Simulation summary

Nb2Ta2CN2 (space group I-4m2, no. 119), periodic 1/1 multilayer by DFT-PBE → calculated band gap 0.00 eV
CoFe2Ni (space group P-6m2, no. 187) by PET-OMat-S (machine-learned potential) → energy of formation 0.04 eV per atom
HfIn (space group Pnma) by DFT-PBE → density of states within about 0.4 eV of the Fermi level 0.626 states/eV per atom
InGaNAs (space group P3m1, no. 156) by PET-OMat-S (machine-learned potential) → shear modulus (Hill average) 13.98 GPa, Young's modulus (Hill average) 39.20 GPa, elastic constant C11 67.80 GPa, elastic constant C12 58.70 GPa, elastic constant C13 57.92 GPa, elastic constant C33 151.4 GPa
NbZrCN (space group P4mm, no. 99), periodic 4/4 multilayer by DFT-PBEsol → volume 11.5 Å³ per atom
NiPdPtFe (space group Pmmm, no. 47) by DFT (LDA) → net moment 1.14 μB per atom
Mo2S2TeSe (space group P3m1, no. 156), periodic 1/1 multilayer by PBE+D3(BJ) → calculated band gap 0.45 eV
BaSrMn2O6 (space group P-3m1), 2 + 2 superlattice by DFT-r2SCAN (remark: not the ground state) → density 5.441 g/cm³, mean distance to the nearest neighbour 2.074 Å, lattice constant a 5.588 Å, lattice constant c 9.722 Å, mean distance from Ba to its 12 nearest neighbours 2.908 Å, mean distance from Sr to its 12 nearest neighbours 2.895 Å
Ga4PAsBiSb (space group Cm, no. 8), periodic 2/2 multilayer by DFT (LDA) → calculated band gap 0.00 eV
Sc2In2AlGaN6 (space group Cm), 2 + 2 superlattice by DFT-PBE → volume 13.8 Å³ per atom
tungsten(IV) selenide, 2D sheet by PBE+D3(BJ) → ionization potential 5.07 eV
TaYGe2 (space group Pmc2_1, no. 26) by DFT-PBEsol → density of states within about 0.4 eV of the Fermi level 0.358 states/eV per atom
Cd4SSe2Te (space group Pmmm, no. 47) by DFT (LDA) → transverse speed of sound in a polycrystal 2.178 km/s, elastic Debye temperature 256.7 K
MnP (space group Pnma) by WC → calculated band gap 0.00 eV [expt.: band gap 0 eV (a metal, no gap)]
PdTiHfZrSi4 (space group Pm, no. 6), periodic 2/2 multilayer by DFT-PBEsol → volume 15.9 Å³ per atom
BaSrF4 (space group P4/mmm), 1 + 1 superlattice by GW (G₀W₀@PBE) → calculated band gap 9.45 eV